Simulation summary

Within GGA-PBEsol, orthorhombic SnSe [Pnma] is found to have a calculated band gap of 0.5 eV. Experimentally, it has a band gap of 0.8 eV (orthorhombic layered (GeS type), single crystal, 300 K, optical reflectance).
PbTiO3 [R3m] (-1% uniaxial strain along [0001]) was studied in GW (G0W0 from PBE), where its calculated band gap equals 3.6 eV.
Within r²SCAN+rVV10, trigonal ordered In0.5Ga0.5S0.5Se0.5 [P3m1] is found to have a calculated band gap of 1.1 eV.
trigonal TaVCN [P3m1] was studied in GGA-PBE, where its calculated band gap equals 0.0 eV.
Within DFT-LDA, BAlN2 [P3m1] is found to have a calculated band gap of 4.2 eV.
rhombohedral zinc chloride (ZnCl2) [R-3m] (on the lattice of MnCl2) was studied in mBJ, where its calculated band gap equals 6.1 eV.
tetragonal barium zinc silicide (BaZn4Si3) [P4/mmm] was studied in GGA-PBE, where its calculated band gap equals 0.0 eV.
rhombohedral hafnium nickel silicide (HfNiSi4) [R-3m] was studied in SCAN, where its calculated band gap equals 0.0 eV.
Within B3LYP, monoclinic ordered CuIn0.5Ga0.5O2 [P2/m] is found to have a calculated band gap of 2.6 eV.
A 2D form of molybdenum sulfide (MoS3) (+0.5% biaxial strain in its plane) was studied in HSE, where its calculated band gap equals 1.0 eV.
hexagonal niobium molybdenum nitride (NbMoN2) [P63/mmc] (+3% biaxial strain in the (0001) plane) was studied in WC, where its calculated band gap equals 0.0 eV.
rhombohedral silver copper bromide (Ag3CuBr4) [R-3m] (on the lattice of Ag3CuCl4) was studied in HSEsol, where its calculated band gap equals 1.7 eV.
Within DFT-LDA, hexagonal zinc selenide (ZnSe) [P63mc] (on the lattice of ZnS) is found to have a calculated band gap of 2.3 eV. Experimentally, unstrained ZnSe (P63mc) has a band gap of 2.87 eV (single crystal, 15 K, optical transmission).
Within GGA-PBEsol, tetragonal NbNiCo2 intermetallic [P4/mmm] (on the lattice of NbRhCo2) is found to have a calculated band gap of 0.0 eV.
Within GGA-PBE, tetragonal Fe3Pd2 intermetallic [P4/mmm] is found to have a calculated band gap of 0.0 eV.
cubic Sc2PtLi intermetallic [Fm-3m] was studied in GGA-PBE, where its calculated band gap equals 0.0 eV.
Within HSE06@PBE, orthorhombic strontium tin sulfide (Sr2SnS4) [Ama2] (-2% uniaxial strain along [100]) is found to have a calculated band gap of 3.5 eV.
rhombohedral Sb2SSeTe [R3m] (-1.5% biaxial strain in the (0001) plane) was studied in PBE0 (remark: doubtful: the step to a band edge, which was taken from another method's bands, may not hold here), where its calculated band gap equals 0.9 eV.
orthorhombic GeSi2O6 [C222] (-2% biaxial strain in the (100) plane) was studied in GGA-PBEsol, where its calculated band gap equals 4.5 eV.
Within GW (G0W0 from PBE), wurtzite MgO is found to have a calculated band gap of 5.5 eV. In the lab, MgO (magnesia, Fm-3m) shows a band gap of 7.8 eV.
Within rVV10, monoclinic ordered Sn0.125Ge0.875S0.125Se0.875 [Pm] (+0.75% uniaxial strain along [001]) is found to have a calculated band gap of 0.7 eV.
Within GGA-PBEsol, BaCaTi2O6 [P4/mmm] (+3% biaxial strain in the (001) plane, other dimensions held) is found to have a calculated band gap of 1.6 eV.
Within r²SCAN, rhombohedral In6GaNAs6 [R3m] is found to have a calculated band gap of 0.0 eV.
Within r²SCANh, orthorhombic Ti2N2O [Cmc21] is found to have a calculated band gap of 3.1 eV.
cotunnite (PbCl2) was studied in HSE06@PBE (remark: doubtful: the k-points may have missed a band edge, or a crossing of bands), where its calculated band gap equals 4.8 eV. Measurements on PbCl2 (Pnma) find a band gap of 4.86 eV (probably a direct gap, at an unstated temperature, from optical spectra, on microcrystals embedded in NaCl).
tetragonal CsSnCl2Br [P4/mmm] was studied in HSE06@PBE, where its calculated band gap equals 1.1 eV. In the lab, CsSnCl2Br (alloy, Pm-3m) shows a band gap of 2.42 eV (diffuse reflectance).
Within HSE06@PBE, triclinic ordered InSe0.25S0.75 [P1] (+1.5% biaxial strain in the (001) plane, other dimensions held) is found to have a calculated band gap of 1.9 eV.
Within DFT-LDA, Pd2NiCd [Pmm2] (on the lattice of Pd2NiZn) is found to have a calculated band gap of 0.0 eV.
SrAl2Se4 [Cccm] (on the lattice of SrGa2Se4) was studied in vdW-DF-cx, where its calculated band gap equals 3.0 eV.
rhombohedral chromium telluride (Cr2Te3) [R-3] (+3.6% uniaxial strain along [0001]) was studied in HSE, where its calculated band gap equals 0.0 eV.
Within PW91, trigonal zinc sulfide (ZnS) [P3m1] is found to have a calculated band gap of 2.0 eV. In the lab, ZnS (phase not stated) shows a band gap of 3.8 eV (direct).
Within LAK, FeB-type HfSi [Pnma] (-1% uniaxial strain along [100]) is found to have a calculated band gap of 0.0 eV.